Computed values

Crystal	Symmetry	System	Theory	Remark	Result	experiment
Sn2HfGeAs4	Cm	-	PET-OMAD-S (machine-learned potential)	-	volume 28.2 Å³/atom	-
ordered Sn₀.₅Ge₀.₅Se	Cmc2₁, No. 36	-	LDA	-	volume 24.0 Å³/atom	-
rock-salt InN	Fm-3m	on the lattice of ZrN	PBEsol	without LO-TO splitting	top optical phonon 339 cm-1	InN (F-43m): highest zone-centre phonon 457 cm⁻¹ (film, Raman scattering)
AlInP2	P4/mmm	-	rVV10	-	volume 19.5 Å³/atom	-
Ta₂CSi	R3̄m, No. 166	-	r2SCAN	-	lattice constant a 3.139 Å; lattice constant c 19.73 Å; density 11.89 g/cm³; mean distance to the nearest neighbour 2.321 Å	-
Co₇Ge₄	P6̄m2, No. 187	-	SevenNet-0 (machine-learned potential)	-	volume 12.4 Å³/atom	-
caesium manganese chloride	R3̄m, No. 166	ε_[11̄00] = +3%, uniaxial	PBEsol	not the ground state	net moment 1.00 μB/atom	-
PdNiGeSi	P4mm	+1.6% biaxial strain in the (100) plane, other dimensions held	r2SCAN	-	density of states within about 0.2 eV of the Fermi level 0.291 states/eV per atom	-
CuSnF6	R-3	-	PET-OMat-S (machine-learned potential)	-	volume 14.0 Å³/atom	volume 13.12 Å³/atom (diffraction)
KCaI3	P4/mbm	-	HSE06@PBE	-	calculated smallest direct gap 4.538 eV	-
ordered CdS₀.₅Te₀.₅	P3m1, No. 156	-	r2SCAN	-	volume 30.2 Å³/atom	-
cubic FeBaO₃	Pm3̄m, No. 221	-1% (001) biaxial strain	PBEsol	-	density of states within about 0.2 eV of the Fermi level 0.215 states/eV per atom; spin polarisation near the Fermi level -17.73 %; largest spin moment on one atom 2.701 μB; energy relative to the unstrained cell 2.147 meV/atom; mean in-plane stress, positive in tension -3.064 GPa	-